When HfTiF₆ in Fm3̄m, No. 225 is calculated with DFT-LDA, the magnetization M is 0.25 Bohr magnetons per atom.
We ran MS-PBEl on FeCo₂Ga in P4/mmm, No. 123 and found that its magnetization M is 1.25 Bohr magnetons per atom. Experiment gives FeCo2Ga (Fm-3m) a saturation moment per atom of 1.292 μB.
When HfMnAg in I4mm, No. 107 is calculated with GGA-PBEsol, the magnetization M is 0.89 Bohr magnetons per atom.
When Cr4ZrSe8 in P-3m1 (+0.75% biaxial strain in the (0001) plane) is calculated with r²SCAN, the magnetization M is 0.89 Bohr magnetons per atom.
When FeTlO3 in R-3 (+1.5% shear strain between [1-100] and [11-20]) is calculated with HSE, the magnetization M is 0.01 Bohr magnetons per atom.
We ran GGA-PBEsol on Cu₂TiO₄ in Fd3̄m, No. 227 and found that its magnetization M is 0.29 Bohr magnetons per atom.
We ran r2SCAN+rVV10 on Cs₂MoOBr₅ in I4mm, No. 107 and found that its magnetization M is 0.11 Bohr magnetons per atom.
We ran mTASK on AgMn₂GaSe₄ in I4̄2m, No. 121 (remark: not the ground state) and found that its magnetization M is 1.25 Bohr magnetons per atom.
When PuCo₂Si₂ in Fmmm, No. 69 is calculated with r²SCAN, the magnetization M is 0.02 Bohr magnetons per atom.
We ran r²SCAN on Mo₃Pt₃Co₂ in Pmm2, No. 25 ([001]–[100] shear strain: +3%) and found that its magnetization M is 0.44 Bohr magnetons per atom.
We ran r²SCAN on CoPd₄Ni₂Cu in P4mm, No. 99 and found that its magnetization M is 0.61 Bohr magnetons per atom.
We ran r2SCAN-L on WIrCo₂ in Cmcm, No. 63 (+1.6% biaxial strain parallel to (010)) and found that its magnetization M is 0.30 Bohr magnetons per atom.
We ran r²SCAN on Fe₃Pt₂Pd₃ in P4̄m2, No. 115 (+4.5% biaxial strain parallel to (001)) and found that its magnetization M is 1.41 Bohr magnetons per atom.
When LuMoO₄ in I4₁/amd, No. 141 is calculated with GGA-PBEsol, the magnetization M is 0.16 Bohr magnetons per atom.
We ran HSE on NiCo4Ge2 in R-3m (+0.75% biaxial strain in the (0001) plane) and found that its magnetization M is 0.92 Bohr magnetons per atom.
When FeAg3 in Pm-3m is calculated with r2SCAN+rVV10 (remark: not the ground state), the magnetization M is 0.78 Bohr magnetons per atom.
When ErAlSi2 in P-3m1 is calculated with LDA (VWN), the magnetization M is 0.59 Bohr magnetons per atom.
When Rb₂MnBr₄ in Fmmm, No. 69 (uniaxial strain ε = +2% along [001]) is calculated with GGA-PBEsol, the magnetization M is 0.00 Bohr magnetons per atom.
We ran GGA-PBEsol on Mg₂Mn₂S₃Se in Cm, No. 8 ([001] axis strained by +3%, remaining dimensions unchanged) and found that its magnetization M is 0.00 Bohr magnetons per atom.
When UNiBi₂ in P4/nmm, No. 129 is calculated with BEEF-vdW (remark: not the ground state), the magnetization M is 0.55 Bohr magnetons per atom.
When Zr₃TaMn₈ in R3m, No. 160 (FM state) is calculated with r²SCAN, the magnetization M is 0.83 Bohr magnetons per atom.
When tetragonal spinel ZnV₂O₄ ((001) in-plane biaxial strain of +3%, no out-of-plane cell relaxation) is calculated with SOGGA, the magnetization M is 0.00 Bohr magnetons per atom.
When Nb₂MnCu₉ in P4/mmm, No. 123 is calculated with r²SCAN (remark: not the ground state), the magnetization M is 0.54 Bohr magnetons per atom.
When Pt3Ni in P4/mmm is calculated with WC, the magnetization M is 0.33 Bohr magnetons per atom.
When Mn₂FeGe in P4/mmm, No. 123 is calculated with rMS-RPBEl, the magnetization M is 1.52 Bohr magnetons per atom.
When CrPt₄Zn in P4/mmm, No. 123 is calculated with SOGGA11 (remark: not the ground state), the magnetization M is 0.06 Bohr magnetons per atom.
When CrFe₂Ru in I4/mmm, No. 139 is calculated with WC (remark: doubtful), the magnetization M is 0.31 Bohr magnetons per atom.
We ran rMS-RPBEl on NpMn₂Si₂ in P4/mmm, No. 123 (remark: doubtful) and found that its magnetization M is 0.10 Bohr magnetons per atom.
We ran AK13 on Rb2MnI4 in I4/mmm (remark: not the ground state) and found that its magnetization M is 0.71 Bohr magnetons per atom.
When CoNi₅ in C2/m, No. 12 (+2% biaxial strain parallel to (001)) is calculated with optB88-vdW, the magnetization M is 0.79 Bohr magnetons per atom.
When RuCu₅Pd₃ in Imm2, No. 44 is calculated with r²SCAN, the magnetization M is 0.30 Bohr magnetons per atom.
We ran HSE12 on Fe₆IrSi in R3̄m, No. 166 and found that its magnetization M is 2.40 Bohr magnetons per atom.